Calculated properties

Crystal  Symmetry  Theory  Result  experimental value
rhombohedral Si(NH3)H3  R-3m, #166  r2SCAN+rVV10  density ρ 0.91 g/cm³; formation energy ΔE_cp relative to the most competing phases 156 meV/atom; atomisation energy per atom 3.09 eV atom⁻¹  -
orthorhombic MgIr5B3  Imm2, #44  r²SCAN  volume 12.6 Å^3/atom  -
tetragonal ZnInTe2Br  I-42d, #122  r2SCAN+rVV10  volume 32.1 Å^3/atom  -
Mn3CuC  Pm-3m  r²SCAN  net magnetization 0.00 μB/atom  -
Zr4Al2C5  P-3m1  r²SCAN  formation energy from the elements -0.75 eV atom⁻¹  -
cubic NbFeCoGe  F-43m, #216  r²SCAN  maximum magnetic moment on an individual atom 1.23 μB; saturation magnetisation μ_0M_s 0.45 T; unsigned degree of spin polarisation at E_F 98 %; energetic preference for ferromagnetism over the lowest-lying alternative ordering 25.1 meV per magnetic atom  -
Mg3(BO3)F3  P63/m  GGA-PBE  formation energy from the elements -3.07 eV atom⁻¹  -
6R-PbI2  R-3m, #166  GGA-PBE  volume 49.7 Å^3/atom  volume 41.84 Å³/atom (diffraction)
Gd(SeO3)F  P21/m  r²SCAN  theoretical lowest direct bandgap 4.47 eV  -
Ba7NiIn2  Imm2  r²SCAN  net magnetization 0.09 μB/atom  -
tetragonal Be3P2  P4_2/nmc, #137  r2SCAN+rVV10  net magnetization 0.00 μB/atom  -
orthorhombic TaOs  Pmma, #51  GGA-PBE  density ρ 18.93 g/cm³; formation energy ΔE_cp relative to the most competing phases 37 meV/atom; atomisation energy per atom 8.50 eV atom⁻¹; density of states at the Fermi energy 0.90 per eV per atom  -
orthorhombic Mg2MoO4  Cmmm, #65  r2SCAN+U  theoretical lowest direct bandgap 1.23 eV  -
pyrochlore Lu2Ge2O7  Fd-3m  HSE  net magnetization 0.00 μB/atom  -
tetragonal ZnTiN2  I-42d, #122  r²SCAN  net magnetization 0.00 μB/atom  -
triclinic AlB3O6  P-1, #2  r2SCAN+rVV10  bulk modulus B 72 GPa  -
hexagonal TlYS2  P6_3/mmc, #194  HSE  formation energy from the elements -1.66 eV atom⁻¹  -
orthorhombic Th4Ni3Pt  Amm2, #38  r²SCAN  density ρ 11.96 g/cm³; formation energy ΔE_cp relative to the most competing phases 18 meV/atom; atomisation energy per atom 6.03 eV atom⁻¹; density of states at the Fermi energy 0.66 per eV per atom  -
rhombohedral SrNi4O8  R-3m, #166  r2SCAN+U  net magnetization 0.00 μB/atom  -
KNa3H4  Pm-3m  r²SCAN  density ρ 1.42 g/cm³; formation energy ΔE_cp relative to the most competing phases 53 meV/atom; atomisation energy per atom 1.91 eV atom⁻¹  -
LiCo(SO4)F  P-1  r2SCAN+U  volume 11.1 Å^3/atom  -
Fe5(OH)3F7  Cm  r2SCAN+U  volume 10.6 Å^3/atom  -
hexagonal TiNi2Be3  P6/mmm, #191  r²SCAN  density ρ 5.17 g/cm³; formation energy ΔE_cp relative to the most competing phases 55 meV/atom; atomisation energy per atom 4.64 eV atom⁻¹; density of states at the Fermi energy 0.50 per eV per atom  -
orthorhombic RbVO3  Pbcm, #57  r²SCAN  theoretical energy band gap 3.46 eV  band gap 3.1 eV (powder, 295 K, diffuse reflectance)
YSiTe3  P21/c  r2SCAN+rVV10  formation energy from the elements -0.87 eV atom⁻¹  -
tetragonal GdNi4As2  P4_2/mnm, #136  r²SCAN  formation energy from the elements -0.63 eV atom⁻¹  -
tetragonal SrIr4B4  P4_2/n, #86  r²SCAN  formation energy from the elements -0.53 eV atom⁻¹  -
orthorhombic Cs2PdAs2  Cmcm, #63  GGA-PBE  formation energy from the elements -0.32 eV atom⁻¹  -
orthorhombic LaNiPt4  Cmmm, #65  r²SCAN  maximum magnetic moment on an individual atom 0.72 μB; saturation magnetisation μ_0M_s 0.11 T; unsigned degree of spin polarisation at E_F 4 %; energetic preference for ferromagnetism over the lowest-lying alternative ordering 20.8 meV per magnetic atom  -
CoMn2F6  P21/c  r2SCAN+U  maximum magnetic moment on an individual atom 4.22 μB; saturation magnetisation μ_0M_s 0.00 T; energetic preference for ferromagnetism over the lowest-lying alternative ordering -19 meV per magnetic atom  -
trigonal Lu2HfRe5Al  P-3m1, #164  r²SCAN  net magnetization 0.00 μB/atom  -
tetragonal Ba2EuTaO6  I4/m, #87  the Hubbard-I limit (on PBEsol, with multiplets scaled to measurement)  charge transfer energy Δ_CT from the occupied bands to the 4f shell 3.3 eV; mean lanthanide oxidation state in the Hubbard-I limit 3  -